Computed values

We ran BEEF-vdW on CsCeCdSe₃ (Cmcm) and found that its μ_spin(Ce) is 1.03 Bohr magnetons.
We ran PBEsol on skutterudite rhodium triarsenide and found that its volume is 18.9 Å3/atom. Measurements on it find a volume of 18.86 Å³/atom (diffraction).
We ran HSE06+D3 on C14 NbMn₂ (remark: in its own antiferromagnetic order) and found that its net spin moment is 0.00 Bohr magnetons per atom.
When villiaumite (sodium fluoride) is calculated with revPBE, the volume is 13.8 Å3/atom. In the lab, it shows a volume of 12.44 Å³/atom (303 K, diffraction).
When Pb₇Bi₄Se₁₃ (C2/m) is calculated with B3LYP (remark: it relaxed far from the starting structure), the unit-cell parameter a is 14.617 Å, the b-axis length is 4.337 Å, the lattice parameter c is 24.792 Å and the angle between the a and c axes is 97.08 deg. In experiments on Pb7Bi4Se13 (C2/m), a = 13.991, b = 4.262, c = 23.432 Å (300 K, on the paper's own axes).
When gold is calculated with vdW-DF3-opt2, the compressional wave velocity v_p is 3.13 km/s, the shear-wave speed is 1.05 km/s and the θ_D is 136 K. In the lab, it shows a longitudinal speed of sound of 3.24 km/s (approximate), a transverse speed of sound of 1.19 km/s (polycrystal) and a Debye temperature of 170 K (fcc).
We ran LAK on Th₃Si₂ (P4/mbm) and found that its unit-cell parameter a is 7.928 Å and its lattice parameter c is 4.249 Å. In the lab, Th3Si2 (P4/mbm) shows a = 7.841, c = 4.166 Å (tetragonal).
When hcp elemental terbium is calculated with revTPSS, the incompressibility is 41 GPa. Measurements on it find a bulk modulus of 38.7 GPa (α, close-packed hexagonal, 300 K).
When InPS₄ (I4̄) is calculated with B3LYP, the volume is 27.4 Å3/atom. Experimentally, it has a volume of 23.87 Å³/atom (diffraction).
When cryolite-type potassium hexafluoroyttrate (P2₁/c) is calculated with LAK, the heat of formation is -3.66 eV atom⁻¹.
We ran G0W0@r2SCAN, plus r2SCAN's shift by spin-orbit coupling on Cs₂Hg₃S₄ (Ibam) (on the r2SCAN+rVV10 structure) and found that its theoretical direct band gap is 3.28 eV. In the lab, it shows an optical gap of 2.8 eV (roughly, at an unstated temperature).
When half-Heusler HfNiSn (F-43m) is calculated with vdW-DF2, the incompressibility is 106 GPa.
When FeSi-type OsSi (P213) (on the r2SCAN structure) is calculated with AFQMC, the E_coh is 7.13 eV atom⁻¹.
We ran RPBE on ZrIrSn (P6̄2c) and found that its unit-cell parameter a is 7.432 Å and its lattice parameter c is 7.455 Å. In experiments on it, a = 7.321, c = 7.322 Å (single crystal, single-crystal X-ray diffraction).
We ran vdW-DF2 on chalcopyrite copper aluminum selenide and found that its unit-cell parameter a is 5.818 Å and its lattice parameter c is 11.392 Å. Measurements on it find a = 5.617, c = 10.92 Å (chalcopyrite, 298 K).
When BaIrO3 (Pm-3m) is calculated with PBEsol, the net spin moment is 0.00 Bohr magnetons per atom. When BaIrO3 (9-layer polytype, C2/m) is measured, the saturation moment per atom is 0.006 μB (5 K, magnetisation).
When uranium tetraboride (P4/mbm) is calculated with r2SCAN0 (remark: in its own antiferromagnetic order), the net spin moment is 0.00 Bohr magnetons per atom.
When Pb (Fm-3m) is calculated with HSEsol, the isotropic shear modulus is 14.3 GPa, the effective isotropic Young modulus Y is 39.1 GPa, the ν_iso is 0.372, the stiffness matrix element C11 is 60.9 GPa, the stiffness matrix element C12 is 46.1 GPa and the stiffness matrix element C13 is 46.1 GPa. Measurements on it find a shear modulus of 5.39 GPa (298 K), a Young's modulus of 16 GPa (thin rod), a Poisson's ratio of 0.43 (approximate), a C11 of 49.66 GPa (fcc, single crystal, 296 K, adiabatic) and a C12 of 42.3 GPa (fcc, 298 K).
We ran PBE+D3 on neodymium ferrite perovskite and found that its heat of formation is -2.41 eV atom⁻¹. Experimentally, it has a formation enthalpy of -1358 kJ/mol, or -2.814 eV/atom (298.15 K, solid-state electrochemical cells and DSC).
We ran HSE06+D3 on ThOSe (P4/nmm) and found that its theoretical direct band gap is 1.39 eV. Experiment gives it a band gap of 1.65 eV (single crystal, single-crystal optical absorption).
When trigonal elemental selenium (P3₂21) is calculated with HSE06+D3 (remark: of the electrons alone, at long wavelengths), the n is 3.21 and the optical anisotropy Δn is 0.733. Measurements on it find a refractive index of 2.8 (trigonal, at 10600 nm, in the basal plane) and a size of the birefringence of 1.04 (trigonal).
When Ni (Fm-3m) is calculated with LDA, the compressional wave velocity v_p is 6.49 km/s, the shear-wave speed is 3.44 km/s and the θ_D is 525 K. In the lab, Ni (Fm-3m) shows a longitudinal speed of sound of 5.6 km/s (isotropic), a transverse speed of sound of 3 km/s (isotropic) and a Debye temperature of 375 K (fcc).
When tellurobismuthite (dibismuth tritelluride) is calculated with PET-MAD (a learned potential that was trained on r2SCAN), at its own relaxed structure and not DFT's, the heat of formation is -0.29 eV atom⁻¹. When it is measured, the formation enthalpy is -79.21 kJ/mol (powder, 298 K, EMF of concentration cells).
When 3C-carborundum (F4̄3m) is calculated with PBE+D3, the stiffness matrix element C33 is 393 GPa, the stiffness matrix element C44 is 248 GPa and the stiffness matrix element C66 is 248 GPa. As measured, it has a C44 of 252 GPa (β (zincblende)).